Computed values

compound, symmetry, system, expt., theory, remark, result
Sn3S3TeSe2, -, isolated sheet, -, GGA-PBEsol, doubtful, EA 5.5 eV
tetragonal Mo2Co2Ni, I4/mmm, "(110)-oriented surface, 7.4 Å film", -, DFT-LDA, doubtful: it includes the strain energy of another functional's geometry, surface energy 3.3 J/m^2
monoclinic Pb6SeS5, C2/m, -, -, PET-OMat-S (machine-learned potential), -, bulk modulus 49 GPa
rutile IrO2, -, "(100)-oriented surface, 6.7 Å film", -, GGA-PBEsol, -, surface energy 2.2 J/m^2
CaC2-type LaC2, -, "(001)-oriented surface, 19.6 Å film", -, PBE+D3(BJ), -, density of states within about 0.2 eV of the Fermi energy 0.329 states/eV per atom
TiRu2Al, P4/mmm, "Ag substituting for Ru, 6.25% Ag", -, r2SCAN meta-GGA, doubtful, density of states within about 0.4 eV of the Fermi energy 0.360 states/eV per atom
trigonal TaNbSSe3, P3m1, "neutral v_Ta center, 24-atom cell", -, PBE+D3(BJ), -, average outward breathing displacement of the defect's nearest neighbours -0.019 angstrom; maximum host-atom displacement 0.084 angstrom
trigonal Cd2PI, P3m1, -, -, GLLB-SC, -, CBM effective mass 0.14 m_e
monoclinic Al5PSb2As2, Cm, -, -, GGA-PBEsol, -, direction-averaged hole mass m_h (harmonic mean) 0.321 m_e; ΔH_mix relative to Al5PAs4 (Imm2) and Al5PSb4 (Imm2) 17.35 meV atom⁻¹
monoclinic Mo3S4Se2, Cm, -, -, PBE+D3(BJ), -, average interlayer spacing 6.115 angstrom
K3SbSe4, R3c, -, "a = 11.375, c = 13.596 Å (diffraction)", r2SCAN meta-GGA, -, unit-cell edge length a 11.61 angstrom; c-axis length 13.45 angstrom; crystal density 3.519 g/cm³; mean nearest-neighbour (NN) spacing 2.792 angstrom; avg. distance from Sb to its 4 NNs 2.501 angstrom
orthorhombic LaSO, Cmce, "(110)-oriented surface, 13.4 Å film", -, HSE06+D3(BJ), -, EA 1.3 eV
rhombohedral CaAlBSnO6, R3, -, -, SevenNet-0 (machine-learned potential), -, enthalpy of formation -2.4 eV atom⁻¹
trigonal Cu3Sn2Bi, P-3m1, -, -, GGA-PBE, -, density of states within about 0.4 eV of the Fermi energy 0.411 states/eV per atom
monoclinic GeSi2O6, C2, "Al_Si center, 25% Al", -, rev-vdW-DF2, -, calculated largest energy gap near the Fermi level 4.018 eV; calculated highest occupied to lowest unoccupied eigenvalue gap 0.000 eV
cubic Mn3Ge, Pm-3m, "(111)-oriented surface, 4.1 Å film", -, GGA-PBE, -, work function 4.7 eV
rhombohedral Li2Ag2Cl3Br, R3m, "(11-20)-oriented surface, 7.6 Å film", -, revPBE+D3(BJ), -, EA 3.0 eV
tetragonal SrCo2As2, I4/mmm, "(101)-oriented surface, 3.8 Å film", -, RPBE, -, EA 4.2 eV
monoclinic In3Al2GaP3As3, Cm, "(010)-oriented surface, 12.3 Å film", -, GGA-PBEsol, -, E_vac − E_VBM 5.2 eV
orthorhombic AgCuAl, Imm2, "(100)-oriented surface, 9.1 Å film", -, DFT-LDA, -, density of states within about 0.2 eV of the Fermi energy 0.383 states/eV per atom
Si, -, "neutral Li_i center, 32-atom cell, from the pure elements", -, MACE-MPA-0 (machine-learned potential), -, formation energy 0.3 eV
orthorhombic ordered Cd0.25Zn0.75O, Amm2, -, -, GGA-PBEsol, -, polycrystalline shear modulus in the Voigt-Reuss-Hill approximation 26.63 GPa; polycrystalline Young's modulus (Hill) 74.33 GPa; Voigt-Reuss-Hill Poisson ratio ν_VRH 0.396; longitudinal wave velocity of the polycrystalline aggregate 5.182 km/s; transverse sound velocity v_t of the polycrystalline aggregate 2.153 km/s; Debye temperature from elastic wave velocities 304.8 K
trigonal LaYO3, P-3m1, -, -, GGA-PBE, -, unit-cell edge length a 3.815 angstrom; c-axis length 12.02 angstrom
KLaRu2O6, Amm2, "Ta substituting for Ru, 1 in 6", -, GGA-PBEsol, -, unit-cell edge length a 7.459 angstrom; b-axis lattice constant 3.188 angstrom; c-axis length 10.24 angstrom; mean dopant–neighbour distance over the 6 closest atoms 1.999 angstrom; ΔV/V (per-atom volumes) 1.497 %